crystal & space group & case & theory & remark & result & measured \\
\hline
TiSiC$_2$ & P3m1, #156 & +3.6% equibiaxial strain in (0001) & GGA-PBE & without LO-TO splitting & maximum zone-center phonon frequency (no LO-TO splitting) 794 1/cm & - \\
Al3InAs4 & P-43m & +0.5% uniaxial strain along [110] & MACE-MPA-0+D3(BJ) (machine-learned potential) & - & V/N 24.1 Å3/atom & - \\
ordered Ge$_{1.5}$Si$_{1.5}$N$_4$ & Imm2, #44 & +2% equibiaxial strain in (001) & r²SCAN & - & V/N 9.3 Å3/atom & - \\
ordered Sn$_{0.25}$Ge$_{0.625}$Si$_{0.125}$ & P3m1, #156 & +2.25% [0001] uniaxial strain, lateral dimensions fixed & PET-OMat-S (machine-learned potential) & - & total energy per atom referenced to zero strain 4.631 meV/atom; uniaxial stress σ (positive in tension) 2.436 GPa & - \\
RbO$_4$Cl & F-43m, #216 & using the CsO$_4$Cl cell parameters & HSE & - & computed minimum vertical band gap 6.701 eV & - \\
ordered Cd$_{0.8}$Zn$_{0.2}$Te & Cm, #8 & -1% equibiaxial strain in (001) & GGA-PBEsol & - & effective mass of electrons 0.06 mₑ & - \\
L12 YIn$_3$ & - & - & r²SCAN & - & volumetric mass density 7.302 g cm⁻³; mean nearest-neighbor separation 3.266 Å; cell parameter a 4.619 Å; ⟨d$_{NN}$⟩ (In site, 12-fold coordination) 3.266 Å & a = 4.6 Å (diffraction) \\
fluorite cadmium difluoride & - & at p = 8 GPa & GGA-PBEsol & - & effective mass of electrons 0.37 mₑ & CdF2 (Fm-3m) at ambient pressure: electron mass = 0.4 m_e \\
SmCrSb$_3$ & Pbcm, #57 & - & GGA-PBE & - & ΔE$_f$ -0.45 eV per atom & - \\
In$_5$GaAs$_6$ & P-4m2, #115 & using the In$_5$GaSb$_6$ cell parameters & PBE0 & doubtful: the run may have ended in a false, metastable or unconverged electronic or spin state & computed electronic band gap 0.54 eV & - \\
Fe$_7$Si$_4$ & P-6m2, #187 & using the Fe$_7$Ge$_4$ cell parameters & r²SCAN & - & net spin moment 1.47 μB per atom & - \\
ordered TiVSi$_{1.5}$Sn$_{0.5}$ & Pm, #6 & using the Ti$_2$V$_2$Si$_3$Ge cell parameters & GGA-PBE & - & mean nearest-neighbor separation 2.453 Å; ⟨d$_{NN}$⟩ (Sn site, 9-fold coordination) 2.670 Å & - \\